First-principles data

Calculations on InGa2Al3N6 (space group Cm) (+3% uniaxial strain along [100], other dimensions held) with DFT (PBEsol) yield a hole effective mass (harmonic mean over directions) of 0.536 mₑ, an energy relative to the unstrained structure of 9.932 meV per atom and a uniaxial normal stress (compression negative) of 9.602 GPa.
With DFT (PBE), we obtain for ZrSiC2 (space group Cm) (pressure: 1.5 GPa) (remark: doubtful) an electron band mass of 1.75 mₑ.
Calculations on alpha-germanium monotelluride (space group R3m) (-0.8% (0001) biaxial strain) with DFT-LDA yield a mean atomic volume of 25.8 Å^3/atom. As measured, unstrained GeTe (Fm-3m) has a volume of 27.27 Å³/atom (diffraction).
Calculations on a sheet of WMo3SSe7 (both in-plane lattice constants changed by +1%) with HSE06@PBE (remark: doubtful) yield a VBM depth below vacuum of 5.62 eV.
Calculations on Pb3ZrTi2O9 (space group Cmmm) with DFT-LDA yield an electron band mass of 0.68 mₑ.
With DFT (PBEsol), we obtain for LiCo3O6 (space group C2/m) (+2% biaxial strain in the (001) plane) a mean atomic volume of 9.9 Å^3/atom.
With DFT (PBE), we obtain for cubic calcium difluoride (-2.4% (001) biaxial strain) an average high-frequency dielectric constant of 2.322. When unstrained CaF2 (fluorite, Fm-3m) is measured, the electronic permittivity is 2.05 (300 K, FT-IR reflectivity and transmittance with Lorentz fit).
With DFT-LDA, we obtain for sodium yttrium tetrafluoride (space group R-3m) a mean atomic volume of 12.8 Å^3/atom.
Calculations on Li2TlIn (space group F-43m) with PET-OMat-S (machine-learned potential) (remark: without LO-TO splitting) yield an ω_max(Γ) of 220 cm^-1.
With HSE06@PBE, we obtain for hafnium disulphide (space group P63mc) a calculated minimum direct energy gap of 2.911 eV.
With r2SCAN0, we obtain for InAlAsBi (space group Pmm2) a calculated band gap E_g of 0.39 eV.
Calculations on ordered In0.5Ga0.5Bi (space group R3m) (cell parameters taken from InGaSb2) with RPBE yield a N(E_F) of 0.072 states/eV per atom.
With rSCAN, we obtain for indium(III) arsenate (space group Cmcm) an electron band mass of 0.31 mₑ.
Calculations on TaNbO5 (space group Pm) with PET-OMat-S (machine-learned potential) yield a mean atomic volume of 14.3 Å^3/atom.
With LAK, we obtain for TiPtS4 (space group P2/m) a calculated minimum direct energy gap of 0.860 eV.
With vdW-DF-cx, we obtain for Hf3VO8 (space group Pmmm) a maximum local spin moment of 1.065 μB.
Calculations on Co4N (space group Pm-3m) with DFT (PBE) yield an average nearest-neighbor distance ⟨d_NN⟩ of 2.014 Å, an a of 3.721 Å and an average distance from the Co site to the atoms in its nearest-neighbour shell of 2.374 Å. As measured, it has a = 3.738 Å.
Calculations on Al4P2AsSb (space group Pmm2) (under uniaxial strain of -2% in the [010] direction) with DFT (PBEsol) (remark: without LO-TO splitting) yield an ω_max(Γ) of 409 cm^-1.
With r2SCAN+rVV10, we obtain for silver difluoride (space group P42/mnm) a D(E) averaged from about 0.2 eV below to about 0.2 eV above E_F of 0.546 states/eV per atom.
Calculations on Au2CuSn3 (space group P63/mmc) with PET-MAD-S 1.6 (machine-learned potential) yield a softest optical mode frequency at q = 0 (negative if unstable) of 27.52 cm^-1.
Calculations on cubic lanthanum(III) hydride (under uniaxial strain of -1% in the [110] direction) with DFT (PBE) (remark: doubtful) yield a D(E) averaged from about 0.2 eV below to about 0.2 eV above E_F of 0.023 states/eV per atom.
Calculations on ordered PtGe0.375Si0.625 (space group Pm) (+4.5% shear, axes [010] and [100]) with DFT (PBE) yield a D(E) averaged from about 0.4 eV below to about 0.4 eV above E_F of 0.253 states/eV per atom.
With DFT-LDA, we obtain for SiSSe (space group P3m1) an elastic modulus C13 of 11.19 GPa, an elastic modulus C33 of 37.01 GPa, an elastic modulus C44 of 12.60 GPa and an isotropic Poisson ratio (VRH) of 0.215.
With LAK, we obtain for a sheet of SnPbSe2 (remark: doubtful: it relaxed to a cell whose proportions differ from the given one's by over 8%) a VBM depth below vacuum of 4.27 eV.